PBE gives ilmenite-type silver metaantimonate an average volume per atom of 14.5 Å^3/atom. Experiment gives AgSbO3 (Fd-3m) a volume of 13.44 Å³/atom (298 K, diffraction). rev-vdW-DF2 predicts that CdCl₆Pb₂ (No. 156) has an elastic stiffness coefficient c33 of 19.41 GPa and an elastic stiffness coefficient c44 of 7.97 GPa. PET-OMAD-S (machine-learned potential) predicts that Heusler TiAlRu2 (Fm-3m) has a Voigt–Reuss–Hill shear modulus of 96.40 GPa, a Young's modulus (Voigt–Reuss–Hill average) of 249.7 GPa, an elastic stiffness coefficient c11 of 336.4 GPa, an elastic stiffness coefficient c12 of 136.3 GPa, an elastic stiffness coefficient c44 of 94.04 GPa and a polycrystalline Poisson's ratio ν (Hill average) of 0.295. WC predicts that NiAs-type MoN (P63/mmc) (+2.25% biaxial strain in the (11-20) plane) has an average volume per atom of 10.2 Å^3/atom. In the lab, unstrained MoN (P63mc) shows a volume of 10.01 Å³/atom (diffraction).